- monoclinic Cu2GeS3: PBEsol+D3 calculated band gap 0.15 eV; vs experimental value: band gap 1.59 eV (exciton photoluminescence)
- AuCu4Sn3 in Pmm2: HSE calculated band gap 0.00 eV
- Mg2ZnIn2Se6 in P1: HSE calculated band gap 1.93 eV
- Rb3Li2I5 in #71: HSEsol calculated band gap 4.35 eV